[DFT (r2SCAN)] lanthanum bismuth antimonide (LaBi2Sb2) (No. 63) (remark: doubtful: it includes the strain energy of another functional's geometry): E_form = -0.5 eV/atom
[HISS] ordered Mg0.375Hg0.125Zn0.5Te (No. 156), neutral Zn on the Mg site (site 2 of 3), periodic cell with 48 atoms: theoretical width of the largest electronic gap close to EF = 1.736 eV, theoretical gap between the highest occupied and lowest unoccupied levels = 1.736 eV
[DFT (r2SCAN)] MgMnAu2 (Fm-3m): cell volume per atom = 17 A^3/atom
[DFT (r2SCAN)] Y-Hf-Ir compound Y2HfIr3 (No. 123), neutral Hf on the Y site, periodic cell with 24 atoms: average nearest-neighbor outward relaxation at the defect site = -0.058 angstrom, displacement d_max of the most displaced host atom = 0.120 angstrom
[DFT (r2SCAN)] zirconium titanium molybdenum nitride (Zr2TiMo3N6) (No. 149), neutral missing Zr atom (site 1 of 2), 36-atom host supercell, chemical potentials taken from the elemental phases: E_form = 2.8 eV
[DFT (LDA)] zirconium niobium selenide (Zr2NbSe6) (No. 12), ultrathin sheet, 1L nanosheet (remark: doubtful: it includes the strain energy of another functional's geometry): E_form = -1.1 eV/atom
[PBEsol+DMFT] epsilon-Fe, Ge on a lattice site, 1 of 36 replaced: largest long-lived d-shell local moment in the paramagnetic state = 1.729 Bohr magnetons, max. d-shell μ_inst = 2.396 Bohr magnetons
[HISS] Cd3Al2GaBi3Te3 (No. 8): mh* (harmonic average over directions) = 0.070 mₑ, ΔE_mix vs. R3m CdAlBiTe and R3m CdGaBiTe = 1.269 meV atom⁻¹
[DFT (LDA)] Hf6PdRhCo2Cu2Al6 (P-6): theoretical band gap Eg = 0.0 eV
[DFT-PBEsol] strontium zinc chloride (SrZnCl4) (No. 88): K0 = 38 GPa
[MACE-MPA-0 (machine-learned potential)] Zr2N2O (No. 139): cell volume per atom = 18 A^3/atom
[DFT-PBEsol] MgCd2STe2 (Imm2), (010) surface, 13.2 Å film: surface energy = 0.3 J m⁻²
[BLYP] Bi2SSeI2, ultrathin sheet (remark: doubtful): electron affinity (EA) = 4.1 eV
[BEEF-vdW] Ga2Al5BAs8 (No. 42), neutral missing As atom (site 2 of 4), 32-atom host supercell, chemical potentials taken from the elemental phases (remark: doubtful: it includes the strain energy of another functional's geometry): E_form = 3.6 eV
[HSEsol] barium lanthanum antimonide (BaLa5Sb6) (No. 12), (010)-oriented surface, 13.9 Å thick: workfunction = 4.0 eV
[PET-OMat-S (machine-learned potential)] Ru-Co-Ni compound Ru2Co3Ni5 (No. 156): E_form = 0.1 eV/atom
[r²SCAN+D3(BJ)] vanadium cadmium bromide (V2CdBr6) (No. 12) (remark: not the ground state): maximum local spin moment = 2.707 Bohr magnetons
[DFT (LDA)] strontium phosphide (SrP2) (No. 14) (remark: doubtful: it includes the strain energy of another functional's geometry): E_form = -0.9 eV/atom
[DFT-PBEsol] Fe3Co2 (I4/mmm), (001) surface, 21.1 Å film: theoretical band gap Eg = 0.0 eV
[DD-r²SCANH] ordered BaSe0.25Te0.75 (No. 65), neutral missing Ba atom (next to 2 Se and 4 Te), periodic cell with 32 atoms (remark: doubtful: the k-mesh, or the interpolation on it, may be too coarse): theoretical width of the largest electronic gap close to EF = 2.134 eV
[hybrid DFT (HSE06)] CsK3Te2Cl8I4 (P-4m2) (remark: doubtful: it includes the strain energy of another functional's geometry): ΔE_mix vs. I4/mmm Cs2TeCl4I2 and I4/mmm K2TeCl4I2 = 2.236 meV atom⁻¹
[PET-OMat-S+D3(BJ) (machine-learned potential)] ZrSnS3Se (Pmn21), sheet, 3 layers: cleaving energy = 0.4 J m⁻²
[DD-r²SCANH] nickel indium tantalum oxide (Ni2InTaO6) (No. 146), N-on-O substitution (site 1 of 2), 1 of 24 replaced: theoretical width of the largest electronic gap close to EF = 2.115 eV, theoretical gap between the highest occupied and lowest unoccupied levels = 2.115 eV, net spin magnetic moment per cell = 1 Bohr magnetons, maximum local spin moment = 1.725 Bohr magnetons
[DFT (r2SCAN)] iron fluoride (FeF3) (No. 141), Co-on-Fe substitution, 1 of 8 replaced: theoretical width of the largest electronic gap close to EF = 1.065 eV, theoretical gap between the highest occupied and lowest unoccupied levels = 1.065 eV
[hybrid DFT (HSE06)] cesium rubidium palladium selenide (CsRbPdSe2) (No. 44), neutral O at an interstitial site, periodic cell with 35 atoms: theoretical width of the largest electronic gap close to EF = 1.872 eV, theoretical gap between the highest occupied and lowest unoccupied levels = 1.872 eV
[hybrid DFT (HSE06)] YbCeSe3 (Cmcm), (100) surface, 8.0 Å film: IP = 5.2 eV
[MS0] Nb-Rh-Ni compound NbRhNi (No. 38) (remark: doubtful: it includes the strain energy of another functional's geometry): E_form = -0.4 eV/atom
[DFT-PBEsol] calcium magnesium carbide (CaMg3C6) (No. 6): K0 = 84 GPa
[DFT (r2SCAN)] SrZn2Ge2 (P4/nmm), (100) surface, 4.3 Å film: workfunction = 3.8 eV
[SCAN+rVV10] rock-salt CrN (Fm-3m) (remark: not the ground state): near-Fermi-level density of states (DOS, window half-width ≈ 0.4 eV) = 0.373 states/eV per atom, spin polarization near the Fermi level = 82.82 %, maximum local spin moment = 2.806 Bohr magnetons; vs observed: ordered moment = 2.4 μB (for Cr, in the orthorhombic phase below the Néel point, by neutron diffraction)
[DFT (r2SCAN)] lead titanium oxide (PbTi3O7) (No. 11), Ta-on-Ti substitution (site 3 of 3), 1 of 12 replaced: substitutional energy = 1.2 eV
[DFT-PBEsol] Fe3AlGe (R-3m), (10-11) surface, 8.4 Å film: net magnetic moment μ = 1.0 Bohr magnetons per atom